Computed values

With vdW-DF-cx, we obtain for Li3Hg [Pm-3m] a V/N of 17.7 Å³ per atom. Measurements on Li3Hg (Fm-3m) find a volume of 17.65 Å³/atom (diffraction).